Measurements on Na2CO3 (C2/m) find a highest zone-centre phonon of 1425 cm⁻¹ (film, 80 K, infrared absorption). disodium carbonate [C2/m] was studied in PBE (remark: without LO-TO splitting), where its highest zone-center phonon equals 1405 cm-1.